DFT results

When Sr2CaTeO6 (P21/c) is measured, the volume is 13.91 Å³/atom (diffraction).
Q: What does PBEsol give for Sr2CaTeO6 (R-3)?
A: The volume is 13.8 A^3/atom.

Q: What does r2SCAN give for H_i in Al7Cu16Nd6 (Fm-3m, No. 225) (remark: 4f moments left out)?
A: The H–host binding energy for a single guest atom is 1.27 eV, the volume change on inserting one H atom is -2.2 Å3 and the net spin moment change of the simulation cell after inserting one hydrogen atom is 0.00 μ_B.

Task: estimate the r2SCAN result for AgLa2Mg3 (P4332, No. 212).
Answer: formation energy -0.18 eV atom⁻¹

Task: estimate the r2SCAN result for AuCsPt2 (R-3m, No. 166).
Answer: volume 29.1 A^3/atom

Task: estimate the r2SCAN result for GaNiYb (Pnma, No. 62).
Answer: formation energy -0.56 eV atom⁻¹

Task: estimate the RPBE result for the (112) surface plane of As5Cu5Y2 (I4/mmm, No. 139).
Answer: E_ad of H using RPBE 0.17 eV, adsorption energy of CH3 calculated with the RPBE functional 0.93 eV and RPBE adsorption energy of H relative to that of CH3 -0.76 eV

Q: What does r2SCAN give for the (11-20) surface plane of Li2Pt (P6/mmm, No. 191)?
A: The γ_surf is 0.89 J/m^2.

Task: estimate the PBE result for LaY (P63/mmc).
Answer: formation energy -0.01 eV atom⁻¹

Task: estimate the r2SCAN solubility by mass action in a pair-diffusion simulation result for the junction formed from 22 nm of Si containing 6×10²⁰ As atoms/cm³ over 3×10¹⁸ B atoms/cm³ by a drive-in of 0.031 s at 1250 °C with the interstitial density multiplied by 0.5.
Answer: active dopant concentration at the surface 17.4 10¹⁹ cm⁻³

Q: What does r2SCAN give for Er5Pt3 (P63/mcm, No. 193) (remark: 4f levels left out)?
A: The calculated band-gap energy is 0.00 eV.

Q: What does r2SCAN give for Ba2P2O7 (C2/c)?
A: The optical dielectric constant calculated with r2SCAN is 2.78.

Task: estimate the r2SCAN+rVV10 result for the (110) surface of LaAgSi (I41md).
Answer: γ_surf 1.25 J/m^2

Q: What does r2SCAN give for a neutral Ag vacancy in AgTaS3 (Cmcm)?
A: The vacancy-induced change in total magnetic moment is 0.00 μ_B.

Task: estimate the r2SCAN result for CaGe2Rh2 (I4/mmm, No. 139).
Answer: density 7.27 g/cm³, energy above the lowest-energy combination of other phases -109 meV atom⁻¹, cohesive energy of the solid 5.01 eV atom⁻¹ and D(E_F) 0.27 per eV per atom

Task: estimate the PBE result for NC–Si(O)(O)–S–Si–H dimers at +0.5% strain.
Answer: strain plus steric repulsion energy 0.95 eV per dimer and E_ion 6.82 eV

Q: What does r2SCAN give for the (001) surface of CeOs2Si2 (I4/mmm) (another cut)?
A: The γ_surf is 1.60 J/m^2.

Task: estimate the r2SCAN result for LuNaO4Ti (Pnma, No. 62).
Answer: net spin moment 0.00 μB per atom

Q: What does r2SCAN+rVV10 give for AlCuHg2Te4 (I-42m, No. 121)?
A: The volume is 30.6 A^3/atom.

Task: estimate the a learned potential, on a structure that the potential relaxed and DFT didn't result for GaHf2Re (Fm-3m, No. 225).
Answer: equilibrium volume V_0 from ML force field relaxation only (no DFT relaxation) 17.82 A^3/atom, formation energy from a machine-learning potential on its own relaxed structure without DFT relaxation -0.374 eV atom⁻¹ and energy relative to competing phases from a machine-learning potential, on a geometry optimized with the potential but not with DFT 115 meV atom⁻¹

Task: estimate the r2SCAN result for AlLiO2 (P63mc, No. 186).
Answer: net spin moment 0.00 μB per atom

Q: What does PBEsol give for Si: silicon with 1 P added and 3 Si removed, in charge state +1, structure adf1ec?
A: The energy relative to the initial configuration is -0.46 eV.

Task: estimate the r2SCAN result for F4S2Sm2Sr (P-4m2, No. 115).
Answer: density 5.58 g/cm³

Task: estimate the r2SCAN result for AsO2Y2 (Cmce, No. 64).
Answer: volume 19.0 A^3/atom

Q: What does r2SCAN give for CaLi2O2 (P-3m1, No. 164)?
A: The volume is 10.4 A^3/atom.